| crystal | symmetry | case | functional | remark | result | experiment |
|---|---|---|---|---|---|---|
| rhombohedral barium silver fluoride (BaAgF6) | R-3m | - | PET-MAD-S 1.6 (machine-learned potential) | without LO-TO splitting | highest Γ-point phonon frequency 528 cm-1 | - |
| orthorhombic TiIrCu intermetallic | Cmcm | under 5 GPa | LDA (VWN) | - | computed energy gap 0.00 eV | - |
| delafossite GaCuO2 | - | - | HISS | - | volume per atom 10.8 Å³/atom | volume 11.32 Å³/atom (diffraction) |
| tetragonal ytterbium scandium indium oxide (Yb2ScInO) | P4/mmm | - | MACE-MPA-0 (machine-learned potential) | without LO-TO splitting | highest Γ-point phonon frequency 267 cm-1 | - |
| tetragonal HfMo3CN3 | P4mm | - | MACE-MPA-0 (machine-learned potential) | - | volume per atom 11.0 Å³/atom | - |
| tetragonal La5ScRh2Zn4 intermetallic | I4mm | - | WC | doubtful: it includes the strain energy of another functional's geometry | ΔE_f -0.33 eV atom⁻¹ | - |
| trigonal nickel aluminum germanide (Ni2Al2Ge) | P-3m1 | - | PBEsol | - | softest optical mode frequency at q = 0 (negative if unstable) 134.5 cm-1 | - |
| cubic cesium rubidium telluride (CsRbTe) | F-43m | - | PBEsol | - | softest optical mode frequency at q = 0 (negative if unstable) 61.72 cm-1; average high-frequency dielectric constant 3.589; long-wavelength refractive index n_∞ averaged over polarisation directions 1.894; linear birefringence (e-ray index minus o-ray index) 0.000 | - |